ZrSiC₂ (P3m1), -0.75% (0001) biaxial strain by GGA-PBEsol (remark: doubtful: the gap is so narrow that the bands may be inverted) -> electron effective mass 0.28 electron masses
Y₂Zr₂BiSb (Cmcm) by GGA-PBEsol -> calculated band gap 0.0 eV
CoSnF₆ (I4/m), (110)-layered antiferromagnetic order by GGA-PBEsol (remark: doubtful: the cells may differ in a second way, such as a distortion that only some of them made, so their differences needn't come from the stated change) -> calculated band gap 0.5 eV
TiRh (P4/mmm) by GGA-PBEsol (remark: doubtful: the average over energy may be far from the value at the Fermi level itself, and can even change the other way) -> density of states within about 0.2 eV of the Fermi level 1.239 states/eV per atom
Ba₄CuAuBi₂ (P4/mmm) by PET-OMat-S (machine-learned potential) -> shear modulus (Hill average) 12.90 GPa, Young's modulus (Hill average) 33.34 GPa, elastic constant C11 43.11 GPa, elastic constant C12 22.61 GPa, elastic constant C13 14.66 GPa, elastic constant C33 50.79 GPa
MoCrPt₆ (P4/mmm), +3% (100) biaxial strain by r²SCAN -> calculated band gap 0.0 eV
Al₄GeSb₂Se (I4̄2m) by r²SCAN -> density 3.930 g/cm³, mean distance to the nearest neighbour 2.527 Å, lattice constant a 5.963 Å, lattice constant c 11.96 Å, mean distance from the Al site to its 4 nearest neighbours 2.586 Å
Cu₆Sn (R3̄m) by r2SCAN-L -> density of states within about 0.2 eV of the Fermi level 0.299 states/eV per atom
alpha-Mg₂V₂O₇ by GGA-PBEsol (remark: without LO-TO splitting) -> highest zone-center phonon 986 cm⁻¹
Zr₄SnC₂Sb (P6̄m2), under 6 GPa by AM05 -> calculated band gap 0.0 eV
KTlCl₄ (I4₁/a) by r²SCAN -> volume 31 Å³ per atom; vs experiment: volume 30.33 Å³/atom (diffraction)
La12NiAuIn4 (P-62m) by GGA-PBEsol (remark: without LO-TO splitting) -> highest zone-center phonon 151 cm⁻¹